Calculated properties

1. ZnPb4 (#68): PBEsol crystal density 10.60 g/cm³, mean NN distance 2.916 angstrom, a-axis lattice constant 6.839 angstrom, unit-cell edge length b 11.92 angstrom, lattice parameter c 6.871 angstrom, average bond length from Zn to its 8 closest atoms 2.956 angstrom
2. SrMgF4 (strontium magnesium tetrafluoride) (#123): PBEsol mean atomic volume 12.9 Å^3/atom [observed: SrMgF4 (P21): volume = 13.31 Å³/atom (298 K, diffraction)]
3. Mg3Sb2As2P2 (Cmm2), 1 + 1 superlattice: r2SCAN electronic DOS in a window of about ±0.4 eV centered on the Fermi energy 0.231 states/eV per atom
4. MnNF (#65): PBEsol net spin moment 0.98 μB/atom
5. WSSe, sheet, two layers, parallel, Se over a hollow: HSE06 (remark: doubtful) ionisation energy 5.99 eV
6. CoNiCu (#156): r²SCAN+rVV10 electronic DOS in a window of about ±0.4 eV centered on the Fermi energy 0.888 states/eV per atom, electron spin polarization in an energy window around EF -67.68 %, maximum atom-resolved spin moment 1.888 Bohr magnetons
7. Li2SrTaNbO7 (P4/mmm), 2 + 2 superlattice: PBEsol enthalpy of formation -2.84 eV per atom
8. PbCdSeTe (#160): r2SCAN a-axis lattice constant 4.329 angstrom, lattice parameter c 21.20 angstrom, crystal density 7.617 g/cm³, mean NN distance 2.987 angstrom, average bond length from Te to its 6 closest atoms 3.130 angstrom
9. LiBiTiSnO6 (R3), 2 + 2 superlattice: LAK calculated E_gap 2.76 eV
10. CoTe2, sheet, two layers, turned 180°, Te over Co: PBEsol calculated E_gap 0.00 eV
11. Nb2NO (#166): r2SCAN electronic DOS in a window of about ±0.4 eV centered on the Fermi energy 0.513 states/eV per atom
12. HfSiO4 (hafnium orthosilicate) (#65): PBEsol mean atomic volume 10.1 Å^3/atom [observed: HfSiO4 (I41/amd): volume = 10.73 Å³/atom (diffraction)]
13. AgMnO2 (#194): PBEsol net spin moment 0.57 μB/atom
14. InGaSbBi (#160), 1:1 superlattice: PBE calculated E_gap 0.00 eV
15. ordered PbTe0.25S0.25Se0.5 (#11), 2:2 superlattice: PBEsol mean atomic volume 28.9 Å^3/atom
16. AlBSb2 (#115): PET-MAD-S 1.6 (machine-learned potential) enthalpy of formation 0.21 eV per atom
17. HfMoCN (#156), 1:1 superlattice: PET-OMAD-S (machine-learned potential) Voigt–Reuss–Hill shear modulus 150.9 GPa, E_Hill 381.5 GPa, ω_max(Γ) of the simulation cell 668.7 cm⁻¹, Hill-averaged Poisson ratio 0.264, vL (polycrystal) 6.486 km s⁻¹, transverse wave speed cT in a polycrystalline solid 3.673 km s⁻¹
18. SnPtS4 (#12): B3PW91 calculated E_gap 1.89 eV
19. SnZnSe2, freestanding sheet, two monolayers stacked with a 180° twist, selenium above selenium: HSE03 calculated E_gap 0.97 eV
20. Hf3Ta3Ti2 (#47), 1:1 superlattice: RPBE (remark: doubtful: it includes the strain energy of another functional's geometry) enthalpy of formation 0.17 eV per atom
21. ZrS2 (zirconium(IV) sulfide), freestanding sheet: HSEsol ionisation energy 6.98 eV
22. Bi2Se3 (bismuth triselenide), freestanding sheet, bilayer, 0° twist, Se atop Bi: HSE06 electron affinity 4.89 eV
23. SrS2 (strontium disulfide) (#139): GLLB-SC hole conductivity effective mass (directional harmonic mean) 1.069 mₑ
24. TiVGe2 (#71): PBEsol mean atomic volume 14.8 Å^3/atom